First-principles data

Compound; Symmetry; Functional; E_form [eV/atom]; experimental value
ZrCl₄; #13; r2SCAN+D4; -2.16; formation enthalpy = -962.32 kJ/mol
D022 VAl₃; -; SCAN; -0.32; formation enthalpy = -111 kJ/mol (at 298 K, by calorimetry)
YGa; #63; HSE06; -0.75; formation enthalpy = -140 kJ/mol (powder, high-temperature direct synthesis calorimetry)
Nb₂SnC MAX phase; -; r2SCAN+rVV10, corrected for spin-orbit coupling; -0.52; -
Pb₃BiV₃O₁₂; #9; PBE0; -1.99; -
BaSO4; Pnma; RPBE; -2.07; formation enthalpy = -1473.2 kJ/mol (298 K)
α-Ce₃Al; -; PBE0; -0.32; formation enthalpy = -22 kcal/mol (298 K)
LiEuPSe₄; #40; AM05; -0.90; -
Heusler Cu₂MnIn; -; revPBE+D3; 0.10; -
CdI2-type TiCl2; P-3m1; LDA; -1.75; formation enthalpy = -513.8 kJ/mol (298 K)
brownmillerite Ca₂Fe₂O₅; -; BEEF-vdW; -2.16; formation enthalpy = -2124.2 kJ/mol (298 K)
MoI₂; #64; MS2; -0.40; formation enthalpy = -105 kJ/mol
tetragonal TlSe; #140; r2SCAN-L; -0.37; formation enthalpy = -61 kJ/mol (α, 298.15 K, electrochemical cell)
cubic ZrO₂; #225; RPBE; -3.14; ZrO2 (phase not stated): formation enthalpy = -1090 kJ/mol (298 K)
Cs2PdSe8; I41/acd; optB86b-vdW; -0.50; -
CrC₆O₆; #62; r2SCAN; -0.77; -